| compound | space group | experiment | theory | V/N [Å³/atom] |
|---|---|---|---|---|
| CaThN2 | I41/amd | - | r²SCAN | 16.7 |
| Ce2PON | P3m1 | - | r²SCAN | 17.9 |
| LaRuP | P4/nmm | - | r²SCAN | 22.4 |
| Nb3Ru2CuSn3 | Cc | - | r²SCAN | 19.4 |
| copper indium telluride | I-42d | volume 29.33 Å³/atom (diffraction) | HSE06 | 30.6 |
| NaHgPO4 | Cmcm | - | r²SCAN | 12.7 |
| TiMoN2 | P63/mmc | - | r²SCAN | 9.7 |
| rubidium fluosilicate | Fm-3m | - | r²SCAN | 16.5 |